First-principles data

crystal & space group & method & result & expt. \\
\hline
VAuS2 & R-3m, #166 & r2SCAN & atomic volume 18.9 Å^3/atom & VAuS2 (P63/mmc): volume 16.49 Å³/atom (diffraction) \\
NiSrAs & P-6m2, #187 & r2SCAN & CIELAB lightness L* 73; CIELAB red-green coordinate a* -11; CIE 1976 b* coordinate 23; CIELAB chroma C* 26 & - \\
Mn5LaSr4O13 & Pm, #6 & r²SCAN+U & conduction-band density-of-states effective mass 4.8 m0; effective conduction band density of states (300 K) 2.6e+20 cm^-3; CB1–CB2 separation within the CBM spin channel 0.22 eV; hole effective mass mh* 2.7 m0; mh* (DOS) 6.0 m0; NV (300 K) 3.7e+20 cm^-3 & - \\
Ca2Pt2Ge3 & Cmcm & r2SCAN & ΔHf -0.80 eV per atom & - \\
FrCm(SO4)2 & P-3 & r2SCAN & electric field gradient (EFG) Vzz at francium nuclei 12.6 ×10²¹ V/m²; quadrupole asymmetry parameter for francium 0.00; electric field gradient (EFG) Vzz at sulfur nuclei -2.89 ×10²¹ V/m²; quadrupole asymmetry parameter for sulfur 0.00; magnitude of the S quadrupole coupling constant 4.85 MHz; highest pure quadrupole resonance frequency of sulfur 2.42 MHz & - \\
In4CuCa & Cmcm, #63 & r2SCAN & σ_abs/V for a small spherical nanoparticle in water at λ = 400–700 nm 11 μm²/μm³; σ_abs/V for a small spherical nanoparticle in water at λ = 700–1350 nm 2.8 μm²/μm³ & - \\
MgAlO(PO4) & P21/c & r2SCAN & valence-band separation Ev1 − Ev2 0.00 eV & - \\
BaScZn10 & Pmmm & r2SCAN & Bader partial charge averaged over Ba sites 1.10 e; Bader partial charge averaged over Sc sites 1.53 e; Bader partial charge averaged over Zn sites -0.26 e & - \\
IrCr2BiO8 & Cmmm, #65 & r²SCAN+U & normalized volume derivative of the magnetic moment, (V/M)(dM/dV) 0.63; inverse volume compressibility 208 GPa & - \\
Ag2RbBr6 & C2/m, #12 & r²SCAN+rVV10 & ΔHf -0.56 eV per atom & - \\
GaEu2O3F & P4/nmm, #129 & r2SCAN & μ0M 1.71 T; spin polarisation at the Fermi level 91 % & - \\
zinc-blende manganese telluride & - & r²SCAN+rVV10 & atomic volume 30.9 Å^3/atom & MnTe (P63/mmc): volume 25.25 Å³/atom (diffraction) \\
GaHfIr2 & P4/mmm, #123 & r2SCAN & real permittivity ε′ at 633 nm 7.5; imaginary part of the relative permittivity at 633 nm 14 & - \\
ThCr2Ge2 & I4/mmm & r2SCAN & nearest-neighbour spacing d(Ge–Ge) 2.51 Å; nearest-neighbour bond length d(Cr–Ge) 2.54 Å; nearest-neighbour bond length d(Th–Ge) 3.22 Å & - \\
Ag2ScYGe2 & P3m1, #156 & r2SCAN & mean Bader basin volume V_Bader of Y 15.9 Å^3; mean Bader basin volume V_Bader of Sc 12.0 Å^3; mean Bader basin volume V_Bader of Ag 22.0 Å^3; mean Bader basin volume V_Bader of Ge 23.8 Å^3 & - \\
CsNaB2Cl8 & P-3 & r²SCAN+rVV10 & me* 1.50 m0 & - \\